DFT results

V2LaO6 [C2/m], ε_biax = -1.5% in the (010) plane
functional: vdW-DF2
volume: 15.8 Å³/atom

Co9NbHf2 [R-3m]
functional: r2SCAN
volume: 12.3 Å³/atom

ordered Cd0.5Hg0.25Zn0.25Se0.25Te0.75 [Pmm2]
functional: PBEsol
volume: 31.2 Å³/atom

MgCa [Pnma]
functional: r2SCAN
volume: 31.2 Å³/atom

ordered TiIn0.8Ga0.2 [P4/mmm]
functional: PET-OMat-S (machine-learned potential)
volume: 18.5 Å³/atom

PtFe8Mn [Cmmm]
functional: PET-OMat-S (machine-learned potential)
volume: 12.3 Å³/atom

ordered Mo0.5W0.5Ir3Ge4 [R3], under 16 GPa pressure
functional: PBEsol
volume: 13.8 Å³/atom

AlNi2Hf2As [I-42d], uniaxial strain ε = +1% along [001]
functional: r2SCAN
volume: 16.8 Å³/atom

Pd3Ni2Ir4 [Immm]
functional: r2SCAN
volume: 13.7 Å³/atom

GaZnLa [Ima2]
functional: PET-OMat-S (machine-learned potential)
volume: 22.9 Å³/atom

Sn2CaO5 [C2/c]
functional: PBEsol+D3
volume: 13.9 Å³/atom

Ca6VSO7 [F-43m]
functional: PBEsol
volume: 14.9 Å³/atom

Ga2In2Sc3N7 [R3m]
functional: HSE06
volume: 11.1 Å³/atom

CoRhSr2Si2 [P-4m2], ε_biax = +2.4% in the (001) plane
functional: PBEsol
volume: 23.0 Å³/atom

rutile NbO2 [P42/mnm]
functional: r2SCAN
volume: 11.8 Å³/atom
experiment: NbO2 (I41/a): volume 11.72 Å³/atom (diffraction)

LaGaPBi [C2221]
functional: r2SCAN
volume: 25.8 Å³/atom